First-principles data

With r2SCAN+rVV10, we obtain for Na₅Te₅U (C2/m, #12) a mean atomic volume of 34.1 Å^3/atom. Calculations on AgFeGe₂O₆ (C2/c, #15) with r2SCAN+U yield a mean atomic volume of 12.1 Å^3/atom. Calculations on (O2)PtF6 (R-3) with r2SCAN+rVV10 yield a mean atomic volume of 13.4 Å^3/atom. As measured, (O2)PtF6 (Ia-3) has a volume of 14.02 Å³/atom (diffraction). With r2SCAN+rVV10, we obtain for K2PmHoTe4 (P2/m) a mean atomic volume of 35.5 Å^3/atom. With r2SCAN+rVV10, we obtain for Br₆Cu₂Pu (P2₁/c, #14) a mean atomic volume of 28.1 Å^3/atom. With r2SCAN+rVV10, we obtain for Cl₄Cs₂GeI₂ (I4/mmm, #139) a mean atomic volume of 32.9 Å^3/atom. With DFT-r2SCAN, we obtain for BaGa₄Pt₂ (Immm, #71) a mean atomic volume of 19.2 Å^3/atom. Calculations on Rb3Br2Cl (Immm) with r2SCAN+rVV10 yield a mean atomic volume of 38.4 Å^3/atom. With DFT-r2SCAN, we obtain for TiFeGe (I4/mmm) a mean atomic volume of 14.5 Å^3/atom. Calculations on perovskite lanthanum rhodate with DFT-r2SCAN yield a mean atomic volume of 12.5 Å^3/atom. In the lab, LaRhO3 (Pnma) shows a volume of 12.43 Å³/atom (294 K, diffraction). With DFT-r2SCAN, we obtain for Co₃CuLa₄ (Pmm2, #25) a mean atomic volume of 22.9 Å^3/atom. With DFT-r2SCAN, we obtain for Ca9Sn3O2 (P-3m1) a mean atomic volume of 24.9 Å^3/atom. Calculations on Fe₂La₂NSi₂ (C2/m, #12) with DFT-r2SCAN yield a mean atomic volume of 18.2 Å^3/atom. With DFT-r2SCAN, we obtain for Au₃GaSb (P2₁/m, #11) a mean atomic volume of 23.2 Å^3/atom. With DFT-r2SCAN, we obtain for RbK2ZnH5 (I4/mcm) a mean atomic volume of 17.9 Å^3/atom. Calculations on Mg3Pd2Ga9 (Immm) with DFT-r2SCAN yield a mean atomic volume of 17.0 Å^3/atom. Calculations on NiCo3Cr8S16 (R3m) with DFT-r2SCAN yield a mean atomic volume of 17.3 Å^3/atom. Calculations on CsLaFeS3 (P21/m) with r2SCAN+rVV10 yield a mean atomic volume of 30.4 Å^3/atom. Calculations on AlAuSm (Pnma, #62) with DFT-r2SCAN yield a mean atomic volume of 21.6 Å^3/atom. With DFT-r2SCAN, we obtain for Ge₄La₂Pd₃Si (P4̄m2, #115) a mean atomic volume of 19.5 Å^3/atom. Calculations on Hg₃K₂S₈Si₂ (C2, #5) with r2SCAN+rVV10 yield a mean atomic volume of 24.9 Å^3/atom. With DFT-r2SCAN, we obtain for Zr2Ti5NbCo2 (P4/mbm) a mean atomic volume of 17.0 Å^3/atom. With DFT-r2SCAN, we obtain for AgCa₄Mg₃ (P4/mmm, #123) a mean atomic volume of 29.6 Å^3/atom. With DFT-r2SCAN, we obtain for MnPd₂V (P4/mmm, #123) a mean atomic volume of 14.5 Å^3/atom. With r2SCAN+rVV10, we obtain for Cl₆Se₄Yb (P1̄, #2) a mean atomic volume of 28.0 Å^3/atom. Calculations on AsAuSnTe₃ (P2₁/m, #11) with r2SCAN+rVV10 yield a mean atomic volume of 27.9 Å^3/atom. Calculations on AlCaNaO₇Si₂ (Cmm2, #35) with DFT-r2SCAN yield a mean atomic volume of 12.2 Å^3/atom. Calculations on Ge₄Ti₃Y₂ (P2₁/c, #14) with DFT-r2SCAN yield a mean atomic volume of 18.8 Å^3/atom. With DFT-r2SCAN, we obtain for Ag2PdF8 (P21/c) a mean atomic volume of 12.7 Å^3/atom. With r2SCAN+rVV10, we obtain for AtBr₃Rb₄ (Cmmm, #65) a mean atomic volume of 43.1 Å^3/atom. Calculations on Ca₄O₉Ta₂ (P6₃/m, #176) with DFT-r2SCAN yield a mean atomic volume of 13.9 Å^3/atom. With DFT-r2SCAN, we obtain for MgY₃Zn₄ (R3̄m, #166) a mean atomic volume of 21.4 Å^3/atom.